Simulation summary

## Hf₂CSe MAX phase, (112̄0) face, slab thickness = 8.5 Å
HSEsol results
vacuum work function: 3.79 eV

## monoclinic Pb₆S₂Se₃Te [Pm, monoclinic], Ag_{Pb} defect (site 5 of 6), 1 out of 12
vdW-DF-C09 results
remark: doubtful: it includes the strain energy of another functional's geometry
substitution energy: 1.86 eV

## tetragonal CoNi₅ [P4/mmm, tetragonal], (110) face, slab thickness = 3.5 Å
DFT (r2SCAN) results
vacuum work function: 4.93 eV

## monoclinic UFe₈Al₄ [C2/m, monoclinic], Al_{Fe}⁰ defect (site 2 of 2), supercell of 26 atoms
DFT (PBEsol) results
remark: doubtful
D(E) averaged from about 0.4 eV below to about 0.4 eV above EF: 0.917 states/eV per atom
spin polarization around the Fermi energy: -21.76 %
net μ_spin per cell: 20.98 μB
highest spin moment of any atom: 2.241 μB

## monoclinic SnGe₄S₂Te₃ [Cm, monoclinic], V_{Te}⁰ defect (site 2 of 3), 30-atom supercell, referenced to the pure elements
revTPSS results
remark: doubtful: it includes the strain energy of another functional's geometry
ΔEf: 1.55 eV

## tetragonal BaIrNiAs₂ [I4̄m2, tetragonal], (100) face, slab thickness = 10.0 Å
r2SCAN+rVV10 results
vacuum work function: 3.56 eV

## InGa2Al3P6 [C2], (100) surface, 11.7 Å film
hybrid DFT (HSE06) results
IP: 6.07 eV

## Ag2CdSiSe2Te2 [Fmm2], (110) surface, 12.1 Å film
hybrid DFT (HSE06) results
remark: doubtful: the cells may differ in a second way, such as a distortion that only some of them made, so their differences needn't come from the stated change
surface energy γ: 0.41 J/m^2

## SiGe3C4 [Amm2]
DFT (r2SCAN) results
polycrystalline P-wave velocity: 8.514 km/s
shear sound speed (polycrystalline): 5.206 km/s
Debye temperature ΘD from the average sound velocity: 746.2 K

## tetragonal Cu₂InAlSe₄ [I4̄2m, tetragonal]
PET-OMat-S (machine-learned potential) results
mean atomic volume: 23.7 A^3/atom

## monoclinic Ag₂CuAl [P2/m, monoclinic], V_{Al}⁰ defect, supercell of 32 atoms
DFT (r2SCAN) results
D(E) averaged from about 0.4 eV below to about 0.4 eV above EF: 0.274 states/eV per atom

## Zr4Sb2AsP [P-3m1], neutral Zr vacancy (3-fold site), 32-atom cell, from the pure elements
DFT (PBEsol) results
ΔEf: 4.03 eV

## orthorhombic La₂OSe₂ [Cmc2₁, orthorhombic], (110) face, slab thickness = 12.0 Å
DFT (PBEsol) results
surface energy γ: 0.92 J/m^2

## Ba2MgMoO6 [Fm-3m], Na substituting for Mg, 1 in 4
MGGAC results
theoretical largest gap near EF: 2.611 eV
theoretical gap between the highest occupied and lowest unoccupied levels: 0.000 eV
lab value: undoped Ba2MgMoO6 (Fm-3m): band gap 2.7 eV (powder, diffuse reflectance)

## SrLa5Au6 [Cmmm], (010) surface, 7.9 Å film
SG4 results
vacuum work function: 2.75 eV

## tetragonal BaPt₂Al₂ [I4/mmm, tetragonal], (101) face, slab thickness = 8.0 Å
DFT (r2SCAN) results
theoretical band-gap energy: 0.00 eV

## monoclinic SnSi₇ [P2₁/m, monoclinic], Fᵢ⁰ defect, supercell of 32 atoms
hybrid DFT (HSE06) results
D(E) averaged from about 0.4 eV below to about 0.4 eV above EF: 0.045 states/eV per atom

## orthorhombic Fe₃N₂ [Pnma, orthorhombic], (100) face, slab thickness = 8.5 Å
DFT (PBEsol) results
remark: doubtful
D(E) averaged from about 0.2 eV below to about 0.2 eV above EF: 0.796 states/eV per atom
spin polarization around the Fermi energy: -14.73 %
highest spin moment of any atom: 1.759 μB

## rhombohedral Be₃ZnTeS₃ [R3m, rhombohedral]
DFT (r2SCAN) results
compression modulus: 81 GPa

## Zr4Co3NiSi4 [Pm]
DFT (r2SCAN) results
ΔEf: -0.85 eV/atom

## CaF2-type cobalt disilicide, Nb_{Si} defect, 1 out of 16
r2SCAN+SOC results
substitution energy: 0.57 eV

## Ti5Se4 [I4/m], (001) surface, 5.1 Å film
hybrid DFT (HSE06) results
remark: doubtful: it includes the strain energy of another functional's geometry
surface energy γ: 1.19 J/m^2

## cubic Ra₂PbTeO₆ [Fm3̄m, cubic], (110) face, slab thickness = 12.3 Å
DFT (PBEsol) results
remark: doubtful: the cell isn't fully relaxed
conduction band minimum below the vacuum level: 3.42 eV

## monoclinic Ca₄H₆BrCl [C2/m, monoclinic]
DFT (r2SCAN) results
shear sound speed (polycrystalline): 3.318 km/s
Debye temperature ΘD from the average sound velocity: 448.6 K

## hexagonal MnB₂ (manganese diboride) [P6/mmm, hexagonal], Al_{B} defect, 1 out of 16
HISS results
D(E) averaged from about 0.4 eV below to about 0.4 eV above EF: 0.067 states/eV per atom
net μ_spin per cell: 0.007 μB
highest spin moment of any atom: 3.496 μB

## NiPtBi2O8 [P2/m], Zr substituting for Bi, 1 in 4
TM results
D(E) averaged from about 0.4 eV below to about 0.4 eV above EF: 0.289 states/eV per atom
spin polarization around the Fermi energy: 15.17 %
net μ_spin per cell: 3.002 μB
highest spin moment of any atom: 1.174 μB

## AuPd2InSn2 [P-3m1], (10-10) surface, 7.9 Å film
r2SCAN+SOC results
remark: doubtful
D(E) averaged from about 0.2 eV below to about 0.2 eV above EF: 0.345 states/eV per atom

## TaSe2 [P-6m2], Cd substituting for Ta (site 3 of 3), 1 in 12
rev-vdW-DF2 results
remark: doubtful: it includes the strain energy of another functional's geometry
substitution energy: 3.12 eV

## Ga5Al2As7 [I-4m2], neutral Al vacancy, 28-atom cell, from the pure elements
PET-OMAD-S (machine-learned potential) results
ΔEf: 3.48 eV

## monoclinic Y₄AlSe₂ [P2₁/m, monoclinic], V_{Al}⁰ defect, supercell of 28 atoms
HSE12 results
D(E) averaged from about 0.4 eV below to about 0.4 eV above EF: 0.516 states/eV per atom

## tetragonal La₄Sb₃Bi [I4/mmm, tetragonal], Te_{Sb} defect (site 2 of 2), 1 out of 12
hybrid DFT (HSE06) results
remark: doubtful: it includes the strain energy of another functional's geometry
substitution energy: -1.11 eV

## trigonal NbSi₄C₅ [P3m1, trigonal], Liᵢ⁰ defect, supercell of 70 atoms
TPSS results
D(E) averaged from about 0.4 eV below to about 0.4 eV above EF: 0.203 states/eV per atom